Formula & Space group & Case & Theory & Volume [Å³ per atom] & observed \\
\hline
Ta$_{2}$AgAl & #47 & - & PBEsol & 17 & - \\
TaW & Cmmm & -1.5% uniaxial strain along [010] & EAM (force field) & 17 & - \\
Ta3CN2 & Amm2 & -1% biaxial strain in the (001) plane & PBE & 12 & - \\
ordered PbSe$_{0.5}$Te$_{0.5}$ & #12 & P2/m configuration, 50% heteroatomic pairs & GFN1-xTB (tight binding) & 28 & - \\
ordered CdS$_{0.75}$Te$_{0.25}$ & #156 & - & Stillinger-Weber (force field) & 27 & - \\
L12 LuAl$_{3}$ & - & (001)-plane biaxial strain: +2% & PBE & 19 & - \\
ordered W$_{0.5}$Mo$_{0.5}$N & #187 & - & PBEsol & 10 & - \\
Al6N5P & P3m1 & - & PBE+D3 & 12 & - \\
W$_{2}$MoSi$_{6}$ & #21 & - & PET-OMAD-S (machine-learned potential) & 13 & - \\
ordered In$_{0.5}$Ga$_{0.5}$AlO$_{3}$ & #8 & +0.5% uniaxial strain parallel to [001] & LDA & 10 & - \\
TlSe-type InTe & - & pressure: 2 GPa & SevenNet-l3i5 (machine-learned potential) & 31 & InTe (Fm-3m) at ambient pressure: volume 29.22 Å³/atom (diffraction) \\
ordered Mg$_{0.25}$Cd$_{0.25}$Zn$_{0.5}$O & #38 & (001)-plane biaxial strain: -1.2% & PBE & 14 & - \\
Y$_{3}$TlZnP$_{4}$ & #215 & -1.6% uniaxial strain parallel to [111] & SevenNet-0 (machine-learned potential) & 30 & - \\
Ge3Sc2Se3Te3 & C2/m & at 0.5 GPa & MACE-MPA-0 (machine-learned potential) & 26 & - \\
LaMn2Ge2 & I4/mmm & no spin & PBEsol & 17 & - \\
ordered PbZr$_{0.5}$Ti$_{0.5}$O$_{3}$ & #25 & - & PBE & 14 & - \\
GaAs & - & (001)-plane biaxial strain: +3% & PBE+D3(BJ) & 24 & unstrained GaAs (F-43m): volume 22.59 Å³/atom (diffraction) \\
La$_{2}$VAlO$_{6}$ & #123 & - & PBEsol & 11 & - \\
Li$_{4}$SrSe$_{2}$I$_{2}$ & #123 & +2% uniaxial strain parallel to [110] & PET-OMAD-S (machine-learned potential) & 28 & - \\
In$_{5}$GaN$_{6}$ & #25 & (001)-plane biaxial strain: +3% & GFN1-xTB (tight binding) & 17 & - \\
KCu$_{2}$NbSe$_{4}$ & #40 & pressure: 1 GPa & PBE & 26 & KCu2NbSe4 (Ama2) at ambient pressure: volume 25.42 Å³/atom (diffraction) \\
ordered Pd$_{2}$Ge$_{0.75}$Si$_{0.25}$ & #25 & pressure: 4 GPa & r2SCAN & 14 & - \\
SnGeSe2 & R-3m & - & PBEsol & 24 & - \\
AuIn$_{3}$ & #223 & - & r²SCAN+SOC & 24 & - \\